First-principles data

* MnP-type PdSi [Pnma], Sb substituting for Si, 1 in 16: r2SCAN electronic density of states near the Fermi level (within about 0.4 eV) 0.272 states/eV per atom
* Te$_{2}$Zr [P$\bar{3}$m1]: PBE+D3(BJ) enthalpy of formation -0.89 eV per atom [expt.: formation enthalpy = -294.1 kJ/mol (powder, 298.15 K, fluorine combustion calorimetry)]